Calculated properties

Calculations on Ge3Se4 (space group C2/m) (+0.8% biaxial strain in the (010) plane) with LDA yield a calculated band gap of 0.00 eV.

With r²SCAN, we obtain for Cr8Ru (space group No. 139) (under biaxial strain of +1.5% in the (001) plane) a (001) out-of-plane strain of -0.935 %.

With r²SCAN, we obtain for ordered Sn0.25Ge0.75 (space group No. 44) a calculated band gap of 0.00 eV.

With SevenNet-0 (machine-learned potential), we obtain for SiGe3N4O2 (space group P1) (+3% biaxial strain in the (001) plane) a volume of 14.3 Å³/atom.

Calculations on Fe4Co6MnPd5 (space group No. 2) with GGA-PBEsol yield a formation energy of 0.09 eV per atom.

Calculations on Sc3Ni4Zn2 (space group No. 12) with r²SCAN yield a mass density of 6.307 g cm⁻³, an average nearest-neighbour interatomic distance of 2.509 Å, a lattice parameter a of 7.580 Å, a unit cell dimension b of 4.422 Å, a lattice constant c of 7.945 Å and an angle between the a and c axes of the conventional cell of 98.30 deg.

Calculations on Zn2SeO (space group No. 115) with PBEsol+U+D4 yield a calculated Eg^dir of 0.603 eV.

With GLLB-SC, we obtain for GeSi13 (space group No. 8) (at a pressure of 1.5 GPa) a directional harmonic mean hole mass ⟨1/mh*⟩⁻¹ of 0.233 m_0.

With PET-OMat-S (machine-learned potential), we obtain for Mo3NbCN2 (space group No. 44) (remark: without LO-TO splitting) a top zone-centre optical mode of 658 cm^-1.

With SevenNet-0 (machine-learned potential), we obtain for MgMoN2 (space group No. 166) a modulus of rigidity (Hill average) of 92.16 GPa, a VRH-averaged elastic modulus E of 252.2 GPa, an elastic modulus C11 of 401.8 GPa, an elastic modulus C12 of 243.1 GPa, an elastic modulus C13 of 267.1 GPa and an elastic modulus C33 of 568.0 GPa.

With rev-vdW-DF2, we obtain for CoRuNi4Zn2C2 (space group No. 139) an electronic DOS in a window of about ±0.2 eV centered on the Fermi energy of 0.541 states/eV per atom.

With GGA-PBEsol, we obtain for YSc4InN6 (space group No. 156) a formation energy of -1.62 eV per atom.

With BEEF-vdW, we obtain for Hg2ZnTe3 (space group P-3m1) a volume of 28.6 Å³/atom.

With TASK, we obtain for CsBrF6 (space group No. 166) (remark: doubtful) a me* of 4.45 m_0.

Calculations on In7Te10 (space group No. 155) (at a pressure of 1.5 GPa) with r²SCAN yield a lattice parameter a of 14.83 Å, a lattice constant c of 18.89 Å, a mass density of 5.758 g cm⁻³, an average nearest-neighbour interatomic distance of 2.771 Å, a shortest bond length from Te to its first coordination sphere of 2.732 Å and a distance from Te to its farthest first-shell neighbor of 2.860 Å. Experiment gives In7Te10 (R32) at ambient pressure a = 14.873, c = 18.91 Å (diffraction).

With MACE-MPA-0 (machine-learned potential), we obtain for MnAl2GeO6 (space group R3) (on the lattice of MnAl2SnO6) a bulk modulus B of 149 GPa.

With BEEF-vdW, we obtain for Ba2LaIrO6 (space group C2/m) a total magnetic moment per atom of 0.20 Bohr magnetons per atom.

Calculations on TiV2S6 (space group No. 162) with rev-vdW-DF2 yield a volume of 17.3 Å³/atom.

With GGA-PBEsol, we obtain for CoCu3Al (space group No. 107) a volume of 11.7 Å³/atom.

Calculations on RhNi5Cu4 (space group P4/mmm) with r²SCAN yield an electronic DOS in a window of about ±0.2 eV centered on the Fermi energy of 0.933 states/eV per atom and a maximum local spin moment of 0.934 μ_B.

With AK13, we obtain for CsAuSe2 (space group P4/mbm) (at 1.5 GPa) a calculated Eg^dir of 1.858 eV.

Calculations on RbFeO6I (space group No. 149) (at a pressure of 5 GPa) with HSE06 yield a calculated band gap of 3.18 eV.

Calculations on As8Te3 (space group No. 166) (under biaxial strain of -3% in the (0001) plane) with rev-vdW-DF2 yield an electronic DOS in a window of about ±0.4 eV centered on the Fermi energy of 0.237 states/eV per atom, a total energy per atom referenced to zero strain of 14.20 meV/atom and an average of the two in-plane principal stresses (tension taken as positive) of -2.950 GPa.

With LDA, we obtain for CoAg (space group No. 166) (at a pressure of 6 GPa) a total magnetic moment per atom of 0.80 Bohr magnetons per atom.